{"compound": "rhombohedral Ca2Rh3Pd", "space_group": "R-3m", "method": "HSE06", "lowest zone-centre optic mode frequency (negative when imaginary) [cm-1]": 86.01}
{"compound": "SiGe", "space_group": "I213", "method": "WC", "DOS near EF (about ±0.4 eV) [states/eV per atom]": 0.188}
{"compound": "CrCoSe2", "space_group": "P-31m", "method": "BLYP", "remark": "doubtful: it includes the strain energy of another functional's geometry", "E_f [eV per atom]": -0.09}
{"compound": "rhombohedral GaBP2", "space_group": "R3m", "method": "PBEsol on HSE06 bands+SOC", "remark": "doubtful", "c-axis hole mobility at 300 K [cm²/(V s)]": 286.5}
{"compound": "Ga2Al3P2Sb3", "space_group": "R3m", "system": "at 1.5 GPa", "method": "PBEsol", "calculated E_gap [eV]": 0.39}
{"compound": "orthorhombic Hf3WO8", "space_group": "Immm", "system": "fixed Ir3WO8 cell", "method": "PBEsol+SOC", "DOS near EF (about ±0.4 eV) [states/eV per atom]": 0.417}
{"compound": "orthorhombic VAu2", "space_group": "Immm", "method": "vdW-DF-cx", "remark": "not the ground state; doubtful: it relaxed to a cell whose proportions differ from the given one's by over 8%", "DOS near EF (about ±0.2 eV) [states/eV per atom]": 1.196, "average Fermi velocity [10⁵ m/s]": 2.105, "spin polarisation near the Fermi level [%]": 75.15, "maximum site-projected spin moment [μ_B]": 1.740}
{"compound": "TlK4CuO2S", "space_group": "P4/mmm", "method": "LDA", "bulk modulus B0 [GPa]": 34}
{"compound": "monoclinic InGaAsP", "space_group": "Cc", "method": "r2SCAN+D3(BJ)", "average volume per atom [A^3/atom]": 23.8}
{"compound": "SnGeTe2", "space_group": "Pm", "method": "HSE06", "remark": "doubtful", "calculated E_gap [eV]": 0.24}
{"compound": "orthorhombic VGa", "space_group": "Cmcm", "system": "fixed TaGa cell", "method": "LDA", "DOS near EF (about ±0.2 eV) [states/eV per atom]": 0.554, "average Fermi velocity [10⁵ m/s]": 2.294}
{"compound": "tetragonal SrAgO2", "space_group": "P4/mmm", "method": "SevenNet-l3i5 (machine-learned potential)", "bulk modulus B0 [GPa]": 84}
{"compound": "Ag2CS3", "space_group": "P21/m", "method": "r2SCAN", "Γ-point frequency of the computational cell's topmost phonon branch [cm-1]": 919.4}
{"compound": "tetragonal O", "space_group": "P4_2/mnm", "system": "4.5 GPa", "method": "r2SCAN+D3(BJ)-ATM", "maximum site-projected spin moment [μ_B]": 0.657}
{"compound": "Mg2Hg3SeTe4", "space_group": "R3m", "method": "r2SCANh", "calculated direct band gap [eV]": 0.476}
{"compound": "Zn2SnGeN4", "space_group": "I-4", "method": "LDA", "orientationally averaged effective hole mass (harmonic average) [mₑ]": 0.440}
{"compound": "cubic Mn3Co", "space_group": "Pm-3m", "method": "r2SCAN", "remark": "doubtful", "average volume per atom [A^3/atom]": 10.3}
{"compound": "cubic H8PNF2", "space_group": "F-43m", "method": "r2SCAN", "mean electronic dielectric constant ε∞": 2.698, "n_avg (long-wavelength limit, mean over directions)": 1.643, "birefringence (ne − no)": 0.000}
{"compound": "orthorhombic InGa3NP2As", "space_group": "Pmm2", "system": "-1.5% equibiaxial strain in (001)", "method": "r2SCAN", "longest center-to-vertex distance in the Ga coordination polyhedron [Å]": 2.405, "perpendicular strain ε⊥ along the (001) normal [%]": 1.484}
{"compound": "orthorhombic HfTaW4", "space_group": "Cmmm", "system": "fixed TiTaW4 cell", "method": "LDA", "calculated E_gap [eV]": 0.00}
{"compound": "cubic perovskite KTaO3", "system": "shear strain of +3.6% between the [001] and [110] directions", "method": "SCAN", "calculated direct band gap [eV]": 3.043, "experiment": "unstrained KTaO3 (Pm-3m): smallest direct gap = 4.35 eV (single crystal, spectroscopic ellipsometry)"}
{"compound": "tetragonal YScInAl", "space_group": "P4mm", "method": "r2SCAN", "unit-cell edge length a [Å]": 3.560, "cell length c [Å]": 7.195, "crystal density [g/cm3]": 5.019, "mean nearest-neighbour distance [Å]": 3.030}
{"compound": "T′-La2CuO4", "space_group": "I4/mmm", "system": "+3% biaxial strain in the (110) plane", "method": "r2SCAN", "unit-cell edge length a [Å]": 4.024, "cell length c [Å]": 13.00, "crystal density [g/cm3]": 6.401, "mean nearest-neighbour distance [Å]": 2.232, "shortest Cu–neighbor distance in the first coordination shell [Å]": 2.012, "longest center-to-vertex distance in the Cu coordination polyhedron [Å]": 2.012, "experiment": "unstrained La2CuO4 (Cmce): density = 7.03 g/cm³ (single crystal, annealed in N2); unstrained La2CuO4 (K2NiF4 type, I4/mmm): a = 3.77, c = 13.25 Å"}
{"compound": "tetragonal Pt5ZnSe", "space_group": "P4/mmm", "method": "PBEsol", "E_f [eV per atom]": -0.16}